Simulation summary

compound	symmetry	system	theory	remark	result	lab value
α-NaCoO$_2$	-	under biaxial strain of -0.5% in the (0001) plane	DFT (r2SCAN)	-	unit cell dimension a 2.870 Å; lattice constant c 15.50 Å; density ρ 5.135 g/cm³; avg. NN distance r$_{NN}$ 2.022 Å; shortest bond length from O to its first coordination sphere 1.931 Å; largest O–ligand distance in the first coordination shell 1.931 Å	unstrained NaCoO2 (rhombohedral, ABCABC oxygen packing, R-3m): a = 2.88, c = 15.58 Å (powder)
tetragonal Ta-Mo compound TaMo	P4/mmm, tetragonal	superlattice with 3/3 periodicity	revPBE	-	density of states within about 0.4 eV of the Fermi energy 0.654 states/eV per atom	-
orthorhombic LiC (lithium carbide)	Immm, orthorhombic	-	WC	-	atomic volume 11.5 Å³ per atom	volume 11.99 Å³/atom (diffraction)
parascandolaite (KMgF$_3$)	-	under an applied pressure of 3 GPa	PBEsol+D3(BJ)	-	electron effective mass 0.51 m₀	-
AlB2-type TiB2	P6/mmm	-	DFT (r2SCAN)	-	heat of formation -1.12 eV per atom	formation enthalpy -71 kcal/mol, or -1.03 eV/atom (C32, hexagonal)
tetragonal InBN$_2$	P$\bar{4}$m2, tetragonal	under biaxial strain of -3% in the (001) plane	DFT (PBEsol)	-	calculated minimum direct band gap 0.657 eV	-
tetragonal ordered Sc$_{0.5}$Al$_{0.5}$N	P$\bar{4}$m2, tetragonal	under biaxial strain of +1% in the (001) plane	HSE03	-	calculated minimum direct band gap 3.954 eV	-
hexagonal TiWN$_2$ (titanium tungsten nitride)	P$\bar{6}$m2, hexagonal	-	DFT (r2SCAN)	-	atomic volume 9.9 Å³ per atom	-
fluorite-type SrCl$_2$	-	under biaxial strain of -0.5% in the (110) plane	GW (G₀W₀@PBE)	-	calculated band gap 7.73 eV	unstrained SrCl2 (Fm-3m): band gap 7.5 eV
tetragonal InGa$_2$PAs$_2$	I$\bar{4}$m2, tetragonal	-	DFT (r2SCAN)	-	heat of formation -0.42 eV per atom	-
trigonal HfWSi (hafnium tungsten silicide)	P3m1, trigonal	-	DFT (LDA)	-	heat of formation 0.00 eV per atom	-
antifluorite Mg2Ge	Fm-3m	-	DFT (PBEsol)	-	compression modulus 53 GPa	bulk modulus 54.6 GPa (single crystal, from measured single-crystal elastic constants)
stishovite (SiO$_2$)	-	under an applied pressure of 8 GPa	DFT (PBEsol)	-	volumetric strain -2.577 %	-
Cd3Se2Te	P-3m1	-	AM05	-	density of states within about 0.2 eV of the Fermi energy 0.222 states/eV per atom	-
YAlN2	P3m1	+3% biaxial strain in the (0001) plane, other dimensions held	DFT (LDA)	doubtful	hole effective mass (harmonic mean over directions) 2.325 m₀	-
hexagonal ordered MoAs$_{0.5}$P$_{0.5}$	P$\bar{6}$m2, hexagonal	-	DFT (PBEsol)	without LO-TO splitting	highest optical phonon frequency at Γ 425 cm⁻¹	-
cubic Li$_3$Bi	Fm$\bar{3}$m, cubic	-	GW (G₀W₀@PBEsol)	-	calculated band gap 0.82 eV	band gap 0.7 eV (thermal gap)
trigonal ordered Mg$_{0.5}$Zn$_{0.5}$Se	P3m1, trigonal	-	DFT (PBEsol)	-	hole effective mass (harmonic mean over directions) 0.344 m₀; shear modulus (VRH average) 19.18 GPa; Hill-averaged Young's modulus 51.53 GPa; elastic modulus C$_{11}$ 82.33 GPa; elastic modulus C$_{12}$ 43.21 GPa	-
tetragonal ScGaAlN$_3$ (scandium gallium aluminum nitride)	I4mm, tetragonal	-	PET-MAD-S 1.6 (machine-learned potential)	-	heat of formation -1.23 eV per atom	-
cubic ordered Na$_{0.75}$Li$_{0.25}$Cl	Pm$\bar{3}$m, cubic	-	DFT (PBEsol)	-	atomic volume 20.6 Å³ per atom	-
hexagonal BN	P$\bar{6}$m2, hexagonal	under biaxial strain of -1.5% in the (0001) plane	rev-vdW-DF2	-	elastic strain energy 14.22 meV/atom; avg. in-plane stress (+ = tension) -17.48 GPa	-
tetragonal HfSiSe	P4/nmm, tetragonal	-	DFT (r2SCAN)	-	heat of formation -1.10 eV per atom	-
trigonal ordered Ga$_{0.5}$Al$_{0.5}$N	P3m1, trigonal	-	rSCAN	-	calculated band gap 3.41 eV	-
rock-salt BaS	Fm$\bar{3}$m, cubic	-	revTPSS	-	atomic volume 33.0 Å³ per atom	volume 32.58 Å³/atom (diffraction)
tetragonal ordered Sn$_{0.125}$Si$_{0.875}$	P$\bar{4}$m2, tetragonal	-	PBE0@PBE	-	calculated band gap 1.38 eV	-
tetragonal Hf$_2$Ge (hafnium germanide)	I4/mcm, tetragonal	-	DFT (LDA)	-	atomic volume 18.3 Å³ per atom	-
hcp Ru	P63/mmc	-	DFT (PBEsol)	-	θ$_D$^el 578.0 K	Debye temperature 600 K (0 K)
tetragonal YNi$_2$B$_2$C	I4/mmm, tetragonal	-3% equibiaxial strain in (001), other strain components zero	DFT (PBEsol)	-	intrinsic resistivity at 300 K 28.0 μΩ-cm	unstrained YNi2B2C (I4/mmm): resistivity 50 μΩ cm (polycrystal, 300 K, four-probe)
BaGaSnH	P3m1	on the lattice of SrGaSnH	DFT (PBEsol)	-	calculated minimum direct band gap 0.701 eV	-
tetragonal AgGaTe$_2$ (silver gallium telluride)	I$\bar{4}$2d, tetragonal	-	r2SCAN+rVV10	doubtful: it includes the strain energy of another functional's geometry	heat of formation -0.30 eV per atom	formation enthalpy -140.2 kJ/mol
cubic K$_3$Sb	-	-	DFT (PBEsol)	-	shear modulus (VRH average) 7.90 GPa; Hill-averaged Young's modulus 20.22 GPa; elastic modulus C$_{11}$ 18.63 GPa; elastic modulus C$_{12}$ 13.67 GPa; elastic modulus C$_{44}$ 16.26 GPa	-
cubic ordered K$_{0.75}$Li$_{0.25}$I	Pm$\bar{3}$m, cubic	-	PBE+D3(BJ)	doubtful: the cell and its end members may not have kept one structure	ΔH$_{mix}$ relative to KI (Fm$\bar{3}$m) and LiI (Fm$\bar{3}$m) 74.15 meV/atom	-